First-principles data

Within HSE06, Cd2HgS3 (P63mc) is found to have a calculated smallest direct gap of 1.411 eV.

Within B1WC, orthorhombic ZrMo2O8 is found to have a calculated smallest direct gap of 4.698 eV.

Within PBEsol+D3, beta-cristobalite-type GeO2 (I-42d) (+1.2% axial strain in the [001] direction) is found to have a calculated smallest direct gap of 4.089 eV. Measurements on unstrained GeO2 (rutile, P42/mnm) find a band gap of 4.68 eV (10 K, optical absorption).

Within HSE06, Ca2GeSiN4 (I-4) is found to have a calculated smallest direct gap of 5.076 eV.

Cu2InGaTe2Se2 (Fmm2) was studied in B3LYP, where its calculated smallest direct gap equals 0.831 eV.

Within HSE06+D3(BJ), HfSnS3Se (Cm) (with the lattice vectors of HfPtS3Se) is found to have a calculated smallest direct gap of 1.818 eV.

Within r2SCAN, NaZnTeH (R-3m) is found to have a calculated smallest direct gap of 2.774 eV.

Within RS-DDH, SnHfSi2O8 (Cmm2) (on the lattice of SnGeSi2O8) is found to have a calculated smallest direct gap of 6.123 eV.